{"compound": "Ti3TaSi4", "space_group": "Pmmm", "system": "-1.2% uniaxial strain along [001]", "method": "GGA-PBEsol", "lattice constant a [angstrom]": 3.576, "lattice constant b [angstrom]": 4.334, "cell parameter along the c axis [angstrom]": 7.464, "theoretical density [g/cm3]": 6.270, "mean NN distance [angstrom]": 2.576, "shortest Ta nearest-neighbour distance [angstrom]": 2.612}
{"compound": "RuHfPb₂O₆", "space_group": "I4/m", "system": "(110) in-plane biaxial strain of +1.2%", "method": "GGA-PBEsol", "magnetic moment per atom [Bohr magnetons per atom]": 0.20}
{"compound": "Ga₃InSc₂N₆", "space_group": "Pm", "system": "+2% biaxial strain in (001), no Poisson relaxation", "method": "GGA-PBEsol", "mean NN distance [angstrom]": 2.144, "shortest Ga nearest-neighbour distance [angstrom]": 2.070, "d_max from Ga to its first coordination shell [angstrom]": 2.390}
{"compound": "anatase (titanium(IV) oxide)", "system": "under uniaxial strain of +2% in the [001] direction", "method": "HSE", "calculated minimum direct energy gap [eV]": 4.016, "lab value": "unstrained TiO2 (anatase, I41/amd): smallest direct gap 3.5 eV"}
{"compound": "PtPdS4", "system": "sheet, +3% biaxial strain in its plane", "method": "PBE0@PBE", "calculated band gap E_g [eV]": 2.19}
{"compound": "AgFeOSe", "space_group": "R3m", "method": "PET-OMat-S (machine-learned potential)", "remark": "without LO-TO splitting", "highest optical phonon frequency at Γ [1/cm]": 281}
{"compound": "CoLi₅F₈", "space_group": "R3̄m", "method": "r²SCAN", "magnetic moment per atom [Bohr magnetons per atom]": 0.00}
{"compound": "coesite (silicon(IV) oxide)", "space_group": "C2/c", "system": "(001) in-plane biaxial strain of -3%", "method": "Vashishta (force field)", "V/N [Å³ per atom]": 11.3, "lab value": "unstrained SiO2 (C2/c): volume 11.39 Å³/atom (diffraction)"}
{"compound": "In3GaN4", "space_group": "P3m1", "method": "GGA-PBEsol", "second-order elastic constant C44 [GPa]": 51.30, "polycrystalline Poisson's ratio ν (Hill average)": 0.318, "empirically estimated Vickers hardness [GPa]": 9.001, "polycrystalline longitudinal sound velocity [km s⁻¹]": 5.746, "aggregate shear-wave velocity V_S [km s⁻¹]": 2.971, "Debye temperature derived from elastic moduli [K]": 406.5}
{"compound": "pyrite-type palladium diantimonide", "system": "under uniaxial strain of -3% in the [110] direction", "method": "CHGNet 0.3.0 (machine-learned potential)", "V/N [Å³ per atom]": 23.6, "lab value": "unstrained PdSb2 (Pa-3): volume 22.45 Å³/atom (diffraction)"}
{"compound": "Sn₃Na", "space_group": "Pm3̄m", "system": "under uniaxial strain of -2.4% in the [001] direction", "method": "GGA-PBE", "density of states N(E) averaged over approximately E_F ± 0.2 eV [states/eV per atom]": 0.430}
{"compound": "SnHfZnMgO₆", "space_group": "R3", "system": "under uniaxial strain of +2.4% in the [0001] direction", "method": "r²SCAN", "average lateral strain [%]": -0.603}
{"compound": "Sn₂PbSrO₆", "space_group": "Amm2", "system": "under uniaxial strain of +3% in the [010] direction, other dimensions fixed", "method": "PBE+D3(BJ)", "calculated band gap E_g [eV]": 1.01}
{"compound": "HfTi3N4", "space_group": "Pm-3m", "method": "GGA-PBEsol", "density of states N(E) averaged over approximately E_F ± 0.2 eV [states/eV per atom]": 0.421, "Hill-averaged shear modulus G_H [GPa]": 191.1, "E_VRH [GPa]": 471.0, "second-order elastic constant C11 [GPa]": 652.3, "second-order elastic constant C12 [GPa]": 113.9, "second-order elastic constant C44 [GPa]": 151.5}
{"compound": "WV6N7", "space_group": "R-3", "method": "r²SCAN", "enthalpy of formation [eV atom⁻¹]": -1.01}
{"compound": "Ta₂HfC₂Si", "space_group": "P3̄m1", "method": "MACE-MPA-0 (machine-learned potential)", "enthalpy of formation [eV atom⁻¹]": -0.62}
{"compound": "FeRuBa₃O₆", "space_group": "R3̄c", "method": "PBE+U", "magnetic moment per atom [Bohr magnetons per atom]": 0.55}
{"compound": "MgHgSe10", "space_group": "C2/m", "method": "GGA-PBEsol", "density of states N(E) averaged over approximately E_F ± 0.4 eV [states/eV per atom]": 0.229}
{"compound": "CoSc₂SiN₄", "space_group": "P6̄m2", "method": "GGA-PBE", "remark": "doubtful: it includes the strain energy of another functional's geometry", "enthalpy of formation [eV atom⁻¹]": -0.69}
{"compound": "InGaSe2", "system": "sheet, +3.2% uniaxial strain along a shortest lattice vector", "method": "GGA-PBEsol", "remark": "doubtful", "ionization energy [eV]": 5.82}
{"compound": "ScInCu₂O₄", "space_group": "P3̄m1", "method": "GGA-PBE", "remark": "without LO-TO splitting", "highest optical phonon frequency at Γ [1/cm]": 699}
{"compound": "ZnMg₃O₄", "space_group": "P2/m", "method": "SevenNet-0 (machine-learned potential)", "Hill-averaged shear modulus G_H [GPa]": 82.43, "E_VRH [GPa]": 208.5, "polycrystalline Poisson's ratio ν (Hill average)": 0.265, "polycrystalline longitudinal sound velocity [km s⁻¹]": 7.744, "aggregate shear-wave velocity V_S [km s⁻¹]": 4.381, "Debye temperature derived from elastic moduli [K]": 678.4}
{"compound": "HfMoN2", "space_group": "P-6m2", "system": "-1.5% biaxial strain in the (0001) plane", "method": "GGA-PBE", "V/N [Å³ per atom]": 12.5}
{"compound": "InAl5P6", "space_group": "Pmm2", "method": "GGA-PBEsol", "V/N [Å³ per atom]": 21.2}